DFT results

LDA predicts that Rb$_2$TeBr$_6$ in Fm-3m has a density of 4.563 g/cm³, an average nearest-neighbor distance ⟨d$_{NN}$⟩ of 2.903 Å, an a-axis lattice constant of 10.42 Å and an average Br nearest-neighbor distance of 2.680 Å. In experiments on it, a = 10.713 Å (X-ray diffraction).